ScTiN [P-6m2] by PET-OMAD-S (machine-learned potential) -> min. optical phonon freq. at Γ (imag. as negative) 76.35 1/cm
rhombohedral Bi2Te3 [R-3m], -1.2% uniaxial strain along [1-100] by HSE06+D3 -> theoretical band gap 0.90 eV; vs lab value: unstrained Bi2Te3 (R-3m): band gap 0.15 eV (300 K, optical absorption edge)
ordered YSb₀.₂As₀.₈ [Immm, No. 71] by hybrid DFT (HSE06) -> volume per atom 25.6 Å^3/atom
BaPt₂Zn₂ [I4/mmm, No. 139], P = 3 GPa by hybrid DFT (HSE06) -> volume per atom 20.5 Å^3/atom
Sc₄BSe₃ [Cmmm, No. 65] by MACE-MPA-0 (machine-learned potential) -> Hill shear modulus 58.32 GPa, aggregate Young's modulus Y (VRH) 143.2 GPa, isotropic Poisson ratio (VRH) 0.228, aggregate compressional wave velocity V_P 5.954 km/s, isotropic aggregate V_S 3.536 km/s, Debye temperature from elastic constants 436.7 K
Sb2CrO2Se3 [I4/mmm] by BEEF-vdW -> density of states N(E) averaged over approximately E_F ± 0.2 eV 0.612 states/eV per atom, spin polarization P close to the Fermi level 50.07 %, highest spin magnetic moment among all atomic sites 3.120 μ_B
Fe₇NiN₂ [I4/mmm, No. 139] by DFT (r2SCAN) -> density of states N(E) averaged over approximately E_F ± 0.2 eV 0.582 states/eV per atom, highest spin magnetic moment among all atomic sites 3.125 μ_B
PtNi₂Ga [P4/mmm, No. 123] by DFT (r2SCAN) -> magnetic moment 0.25 Bohr magnetons per atom
Al₂C [P6₃/mmc, No. 194] by HSE06+D3(BJ) -> theoretical lowest direct bandgap 1.143 eV
ordered Hg₀.₅Zn₀.₅S [Pmc2₁, No. 26] by DFT (PBEsol) -> min. optical phonon freq. at Γ (imag. as negative) 26.59 1/cm
Cu₂InAlSe₄ [I4̄2m, No. 121] by hybrid DFT (HSE06) -> m_e* 0.13 mₑ
Ga₅B₂As₄Sb₃ [R3m, No. 160] by SevenNet-l3i5 (machine-learned potential) -> min. optical phonon freq. at Γ (imag. as negative) 23.78 1/cm
TaRhCo [P6₃/mmc, No. 194], -1.5% equibiaxial strain in (0001) by MGGAC -> theoretical band gap 0.00 eV
LaGdCo₆B₄ [P6/mmm, No. 191] by BEEF-vdW -> magnetic moment 0.58 Bohr magnetons per atom
Ru₂Ti₂CN [Pm, No. 6] by DFT (r2SCAN) -> density of states N(E) averaged over approximately E_F ± 0.2 eV 0.624 states/eV per atom, direction-averaged ω_p 2.527 eV, bulk resistivity × MFP, directional mean 18.27 10⁻¹⁶ Ω m²
SiGe₄C [P3m1, No. 156], P = 3 GPa by DFT (r2SCAN) -> cell length a 3.708 Å, c 9.153 Å, mass density 5.039 g/cm3, ⟨d_NN⟩ 2.188 Å, min. Si–1NN distance 2.308 Å, longest Si–neighbour distance in the first coordination sphere 2.381 Å
ZrTaSi [I4/mmm] by SG4 -> bulk modulus 166 GPa
LiBeAs [P6₃/mmc, No. 194] by revTPSS -> volume per atom 13.0 Å^3/atom; vs lab value: LiBeAs (P4/nmm): volume 14.57 Å³/atom (diffraction)
Zn₄CdS₃Te₂ [P1, No. 1] by hybrid DFT (HSE06) -> theoretical band gap 2.29 eV
Sc₄AuIn₃ [P4/mmm, No. 123] by AM05 -> density of states N(E) averaged over approximately E_F ± 0.2 eV 0.969 states/eV per atom
SrZnO₂ [R3̄m, No. 166], +2% equibiaxial strain in (101̄0) by TASK -> theoretical band gap 3.74 eV; vs lab value: SrZnO2 (Pnma): band gap 3.95 eV (nanostructure, optical absorption edge)
Pt₂CoAl₃ [P4/mmm, No. 123] by HISS (remark: without LO-TO splitting) -> highest phonon wavenumber at q = 0 (without LO–TO splitting) 408 1/cm
Pb₄MgS₅ [R3̄m, No. 166], P = 1 GPa by AK13 -> theoretical lowest direct bandgap 1.914 eV
IrPSe [Pmn2₁, No. 31], lattice parameters set to IrPTe values by DFT (PBEsol) -> theoretical band gap 0.43 eV
CdAl₂S₄ [R3̄m, No. 166], lattice parameters set to MgAl₂S₄ values by vdW-DF3-opt2 -> min. optical phonon freq. at Γ (imag. as negative) 42.34 1/cm
InPO₄ [I4₁/amd, No. 141] by MS2 -> E_form -2.14 eV/atom
TiSnPtS6 [R3] by r2SCAN+D3(BJ) (remark: without LO-TO splitting) -> highest phonon wavenumber at q = 0 (without LO–TO splitting) 336 1/cm
D019 Fe₃Sn by HSE12s (remark: doubtful: the cells may be in different spin or electronic states, so their differences needn't come from the stated change) -> min. optical phonon freq. at Γ (imag. as negative) 50.54 1/cm
SrAl₂O₄ [C2, No. 5] by hybrid DFT (HSE06) -> E_form -3.20 eV/atom; vs lab value: SrAl2O4 (P21): formation enthalpy -2338.9 kJ/mol (298 K)
EuNi₃ [R3̄m, No. 166] by SevenNet-0 (machine-learned potential) -> Hill shear modulus 36.58 GPa, aggregate Young's modulus Y (VRH) 97.01 GPa, elastic stiffness constant C11 193.0 GPa, elastic stiffness constant C12 71.92 GPa, elastic stiffness constant C13 44.18 GPa, elastic stiffness constant C33 144.6 GPa
LaNiAl4Ge2 [R-3m], -1% biaxial strain in the (0001) plane by r2SCAN+rVV10 -> volume per atom 19.1 Å^3/atom
KCuCl₂ [R3̄m, No. 166], +2% equibiaxial strain in (0001) by DFT (LDA) -> min. optical phonon freq. at Γ (imag. as negative) 94.11 1/cm, ε_∞ (isotropic average) 2.454, mean long-wavelength refractive index 1.567, n_e − n_o 0.159